Calculated properties

With r2SCAN, we obtain for cubic V₇Rh (#229) an a of 5.952 Å, a volumetric mass density of 7.238 g cm⁻³ and a mean distance to the closest neighbouring atom of 2.577 Å.

Calculations on Pb3Zn2STe4 (R3m) (at 1.5 GPa) with r2SCAN yield an a of 4.273 Å, a c lattice constant of 54.80 Å, a volumetric mass density of 7.445 g cm⁻³, a mean distance to the closest neighbouring atom of 2.852 Å, a shortest Zn–X distance (X in the first shell) of 2.659 Å and a longest Zn bond length in the first coordination shell of 3.239 Å.

Calculations on orthorhombic Ag₂CdSiSe₂Te₂ (#42) with HSE06 yield an a of 8.481 Å, a b of 8.747 Å, a c lattice constant of 12.39 Å, a volumetric mass density of 5.560 g cm⁻³, a mean distance to the closest neighbouring atom of 2.502 Å and a shortest Se–X distance (X in the first shell) of 2.301 Å.

Calculations on orthorhombic Sr₃Al₂Ge₂ (#71) (biaxially strained by -0.75% in the (100) plane) with r2SCAN yield an a of 4.245 Å, a b of 4.834 Å, a c lattice constant of 19.08 Å, a volumetric mass density of 3.919 g cm⁻³, a mean distance to the closest neighbouring atom of 2.892 Å and a shortest Sr–X distance (X in the first shell) of 3.308 Å.

With r2SCAN, we obtain for monoclinic FeTi₂Si₂ (#12) an a of 9.321 Å, a b of 3.769 Å, a c lattice constant of 8.920 Å, a volumetric mass density of 4.982 g cm⁻³, a mean distance to the closest neighbouring atom of 2.362 Å and an angle β between the conventional lattice vectors a and c of 117.9 °.

With r2SCAN, we obtain for monoclinic BaCaRh₄In₂ (#10) (biaxially strained by +3.6% in the (001) plane) an a of 6.162 Å, a b of 4.783 Å, a c lattice constant of 7.257 Å, a volumetric mass density of 6.694 g cm⁻³, a mean distance to the closest neighbouring atom of 2.700 Å and a shortest In–X distance (X in the first shell) of 2.657 Å.

With r2SCAN+D3(BJ), we obtain for triclinic V₂Pt₂S₆TeSe (#1) (spin-restricted) an a of 6.748 Å, a b of 6.745 Å, a c lattice constant of 6.835 Å, a volumetric mass density of 6.329 g cm⁻³ and a mean distance to the closest neighbouring atom of 2.348 Å.

Calculations on orthorhombic CaCu₃PdZn₂ (#42) (biaxially strained by -0.8% in the (001) plane) with r2SCAN yield an a of 4.963 Å, a b of 9.204 Å, a c lattice constant of 9.197 Å, a volumetric mass density of 7.398 g cm⁻³, a mean distance to the closest neighbouring atom of 2.530 Å and a shortest Pd–X distance (X in the first shell) of 2.551 Å.

With r2SCAN, we obtain for hexagonal LuNiPb (#186) (at p = 4 GPa) an a of 4.444 Å, a c lattice constant of 6.913 Å, a volumetric mass density of 12.38 g cm⁻³, a mean distance to the closest neighbouring atom of 2.705 Å, a shortest Pb–X distance (X in the first shell) of 2.631 Å and a longest Pb bond length in the first coordination shell of 3.154 Å.

Calculations on rhombohedral Fe₃Ni₅ (#166) (at p = 2.5 GPa) with r2SCAN yield an a of 2.487 Å, a c lattice constant of 48.78 Å, a volumetric mass density of 8.787 g cm⁻³, a mean distance to the closest neighbouring atom of 2.482 Å, a shortest Fe–X distance (X in the first shell) of 2.480 Å and a longest Fe bond length in the first coordination shell of 2.503 Å.

Calculations on CrIr5 (P-62m) with r2SCAN yield an a of 4.710 Å, a c lattice constant of 4.316 Å, a volumetric mass density of 20.28 g cm⁻³ and a mean distance to the closest neighbouring atom of 2.662 Å.

Calculations on In7GaSe4S4 (P3m1) (+1.5% biaxial strain in the (0001) plane) with r2SCAN+D3(BJ) yield an a of 3.966 Å, a c lattice constant of 32.76 Å, a volumetric mass density of 4.904 g cm⁻³, a mean distance to the closest neighbouring atom of 2.576 Å, a shortest Ga–X distance (X in the first shell) of 2.457 Å and a longest Ga bond length in the first coordination shell of 2.619 Å.

With HSE06+D3, we obtain for C6H12Se2 (P-1) (at 1 GPa) an a of 4.354 Å, a b of 9.325 Å, a c lattice constant of 10.73 Å, a volumetric mass density of 2.055 g cm⁻³, a mean distance to the closest neighbouring atom of 1.184 Å and a shortest C–X distance (X in the first shell) of 1.088 Å.

With r2SCAN+rVV10, we obtain for monoclinic Zr₃HfSe₂Te₆ (#10) (biaxially strained by -1.2% in the (010) plane) an a of 9.378 Å, a b of 3.957 Å, a c lattice constant of 9.501 Å, a volumetric mass density of 6.481 g cm⁻³, a mean distance to the closest neighbouring atom of 2.796 Å and a shortest Te–X distance (X in the first shell) of 2.856 Å.

With PBEsol, we obtain for tetragonal CrNi₇ (#123) an a of 4.908 Å, a c lattice constant of 3.450 Å, a volumetric mass density of 9.248 g cm⁻³ and a mean distance to the closest neighbouring atom of 2.434 Å.

Calculations on orthorhombic FeCo₂Pt₅ (#65) with r2SCAN yield an a of 7.676 Å, a b of 7.692 Å, a c lattice constant of 3.830 Å, a volumetric mass density of 16.87 g cm⁻³ and a mean distance to the closest neighbouring atom of 2.667 Å.

With PBEsol, we obtain for cubic Ba₂IrNiO₆ (#225) an a of 7.970 Å, a volumetric mass density of 8.154 g cm⁻³ and a mean distance to the closest neighbouring atom of 2.136 Å.

Calculations on trigonal CsLiZrF₆ (#149) (biaxially strained by -1.5% in the (0001) plane) with HSE06 yield an a of 5.422 Å, a c lattice constant of 6.593 Å, a volumetric mass density of 3.413 g cm⁻³, a mean distance to the closest neighbouring atom of 2.127 Å, a shortest Li–X distance (X in the first shell) of 2.048 Å and a longest Li bond length in the first coordination shell of 2.048 Å.

Experimentally, La4PdO7 (C2/m) has a = 13.469, b = 4.026, c = 9.448 Å (diffraction, on the paper's own axes). With r2SCAN, we obtain for monoclinic La₄PdO₇ (#12) an a of 13.40 Å, a b of 4.062 Å, a c lattice constant of 9.333 Å, a volumetric mass density of 6.938 g cm⁻³, a mean distance to the closest neighbouring atom of 2.234 Å and an angle β between the conventional lattice vectors a and c of 133.2 °.

With PBEsol, we obtain for NiCo5Ge3 (P63/mcm) (at 6 GPa) an a of 6.822 Å, a c lattice constant of 4.892 Å, a volumetric mass density of 9.622 g cm⁻³, a mean distance to the closest neighbouring atom of 2.329 Å, a shortest Ge–X distance (X in the first shell) of 2.270 Å and a longest Ge bond length in the first coordination shell of 2.657 Å.

With r2SCAN, we obtain for orthorhombic NiPt (#38) an a of 4.393 Å, a b of 7.909 Å, a c lattice constant of 4.581 Å, a volumetric mass density of 15.89 g cm⁻³ and a mean distance to the closest neighbouring atom of 2.592 Å.

With HSE06, we obtain for orthorhombic SrTaNO₂ (#46) (biaxially strained by -1.5% in the (001) plane) an a of 5.625 Å, a b of 5.651 Å, a c lattice constant of 8.050 Å, a volumetric mass density of 8.167 g cm⁻³, a mean distance to the closest neighbouring atom of 2.096 Å and a shortest Sr–X distance (X in the first shell) of 2.554 Å.

With PBEsol, we obtain for PtFe4Ni3 (C2) (+4.5% uniaxial strain along [100]) an a of 5.296 Å, a b of 10.19 Å, a c lattice constant of 4.341 Å, a volumetric mass density of 10.56 g cm⁻³, a mean distance to the closest neighbouring atom of 2.465 Å and a shortest Pt–X distance (X in the first shell) of 2.538 Å.

Calculations on CoPd4In3 (P2/m) with PBEsol yield an a of 5.577 Å, a b of 4.103 Å, a c lattice constant of 5.581 Å, a volumetric mass density of 10.81 g cm⁻³, a mean distance to the closest neighbouring atom of 2.715 Å and an angle β between the conventional lattice vectors a and c of 94.13 °.